AgSn2 (Fm-3m) by CHGNet 0.3.0 (machine-learned potential) -> volume per atom 26.6 Å³ per atom
orthorhombic VNbO<sub>4</sub> (Cmmm), (100) in-plane biaxial strain of -0.5% by PET-OMat-S (machine-learned potential) -> volume per atom 11.5 Å³ per atom
cubic LuHg (Pm-3m), lattice parameters set to LuAu values by PET-MAD-S 1.6 (machine-learned potential) -> polycrystalline longitudinal sound velocity 3.353 km s⁻¹, shear sound speed (polycrystalline) 1.559 km s⁻¹, Debye temperature from elastic constants 188.6 K
tetragonal Cd<sub>4</sub>S<sub>2</sub>TeSe (P4mm) by rVV10 (remark: doubtful: the result may have an error that comes from the set-up or the analysis) -> average distance from the Cd site to the atoms in its nearest-neighbour shell 2.806 Å
GaBN2 (P3m1) by r2SCAN meta-GGA -> lowest optical phonon frequency at Γ (imaginary shown as negative) 270.4 cm^-1
rhombohedral Mn<sub>2</sub>ZrTiO<sub>6</sub> (R3), (0001) in-plane biaxial strain of -0.75% by DFT (PBE) (remark: doubtful: it includes the strain energy of another functional's geometry) -> strain energy per atom 10.82 meV/atom
orthorhombic Ga<sub>3</sub>AlN<sub>4</sub> (Amm2), +2% strain applied along the [010] axis by MACE-MPA-0 (machine-learned potential) -> strain energy per atom 3.573 meV/atom, uniaxial normal stress (compression negative) 5.010 GPa
tetragonal Al<sub>2</sub>PAs (P-4m2) by DFT (PBEsol) (remark: without LO-TO splitting) -> highest-frequency Γ mode without LO–TO splitting 420 cm^-1
monoclinic Nb<sub>4</sub>AsP<sub>3</sub> (C2), (010) in-plane biaxial strain of +0.75% by PET-MAD-S 1.6 (machine-learned potential) -> strain energy per atom 1.770 meV/atom, average in-plane normal stress (+ tensile, − compressive) 2.270 GPa
PtCuAl4 (P4/mmm) by r2SCAN meta-GGA (remark: doubtful: it includes the strain energy of another functional's geometry) -> ΔE<sub>f</sub> -0.37 eV/atom
defect chalcopyrite CdGa2Se4 (I-4), +3% biaxial strain in the (001) plane by mBJ -> m<sub>e</sub>* 0.22 m_e; vs measured: unstrained CdGa2Se4 (I-4): electron mass = 0.14 m_e (single crystal, 13 K, analysis of measured exciton spectra)
CuPt-type InGaAs<sub>2</sub>, (0001) in-plane biaxial strain of -1% by PET-OMAD-S (machine-learned potential) -> strain energy per atom 2.018 meV/atom, average in-plane normal stress (+ tensile, − compressive) -1.250 GPa
rhombohedral Sb<sub>2</sub>Te<sub>3</sub> (R-3m) by PBE+D3(BJ) -> volume per atom 31.2 Å³ per atom; vs measured: volume = 31.24 Å³/atom (diffraction)
cubic perovskite YAlO<sub>3</sub>, P = 7.5 GPa by MACE-MPA-0 (machine-learned potential) -> volume per atom 9.9 Å³ per atom; vs measured: YAlO3 (P63/mmc) at ambient pressure: volume = 12.34 Å³/atom (diffraction)
SnGe (I212121), -2.4% biaxial strain in the (001) plane, other dimensions held by DFT-LDA -> calculated band gap E<sub>g</sub> 0.00 eV
cubic Ba<sub>2</sub>AgSb (Fm-3m), (110) in-plane biaxial strain of +1% by DFT (PBE) (remark: without LO-TO splitting) -> highest-frequency Γ mode without LO–TO splitting 88 cm^-1
orthorhombic PrMnCo (Ima2), (001) in-plane biaxial strain of -2.4% by DFT (PBE) -> maximum atom-resolved spin moment 2.511 μ_B, strain energy per atom 6.222 meV/atom, average in-plane normal stress (+ tensile, − compressive) -2.623 GPa
trigonal Ga<sub>3</sub>NPAs (P3m1) by r2SCAN meta-GGA -> ΔE<sub>f</sub> -0.27 eV/atom
cubic BaSrHfTiO<sub>6</sub> (F-43m) by DFT (PBE) -> theoretical density 6.708 g/cm³, average nearest-neighbor distance 2.176 Å, cell length a 8.153 Å, Ti-site bond length averaged over the 6 nearest neighbours 1.986 Å
Sr2OsGeO6 (Fm-3m) by r2SCAN meta-GGA -> calculated band gap E<sub>g</sub> 0.00 eV
WVS2Te2 (P3m1), +1.5% biaxial strain in the (0001) plane by PBE+D3(BJ) -> magnetic moment per atom 0.12 μB/atom
HfSSe, 2D form by DFT (PBE) -> calculated band gap E<sub>g</sub> 0.85 eV
rhombohedral CuMnSeTe (R3m) by PET-OMat-S (machine-learned potential) (remark: not the ground state) -> lowest optical phonon frequency at Γ (imaginary shown as negative) 57.94 cm^-1
GaSe, 2D form, biaxial strain ε<sub>∥</sub> = +2.4% by HSE06@PBE -> calculated band gap E<sub>g</sub> 2.39 eV
wurtzite CdO by DFT-LDA -> volume per atom 15.5 Å³ per atom; vs measured: CdO (Fm-3m): volume = 12.95 Å³/atom (diffraction)
MgCuO2 (Pmn21) by MACE-MPA-0 (machine-learned potential) -> lowest optical phonon frequency at Γ (imaginary shown as negative) 79.31 cm^-1
monoclinic SnGeSi<sub>2</sub>O<sub>8</sub> (C2), -2% strain applied along the [100] axis by rigid-ion Morse (force field) -> volume per atom 18.8 Å³ per atom
trigonal HfSnS<sub>2</sub>Se<sub>2</sub> (P3m1), (0001) in-plane biaxial strain of -1.5% by PBE+D3(BJ) -> strain along the (0001) plane normal 0.740 %
orthorhombic Rb<sub>3</sub>PtMnO<sub>4</sub> (Cmcm) by PBE+U -> cell length a 6.449 Å, length of lattice vector b 10.02 Å, unit cell dimension c 11.30 Å
W<sub>2</sub>Mo<sub>2</sub>STe<sub>7</sub>, 2D form, biaxial strain ε<sub>∥</sub> = +2.25% by PBE+D3(BJ) (remark: doubtful) -> work function 4.50 eV
orthorhombic AlSb (Cmcm), +3% [010] uniaxial strain, lateral dimensions fixed by DFT (PBEsol) -> lowest optical phonon frequency at Γ (imaginary shown as negative) 63.94 cm^-1
monoclinic Mg<sub>2</sub>SnSiN<sub>4</sub> (C2), (001) in-plane biaxial strain of +1.2% by SevenNet-l3i5 (machine-learned potential) -> volume per atom 12.7 Å³ per atom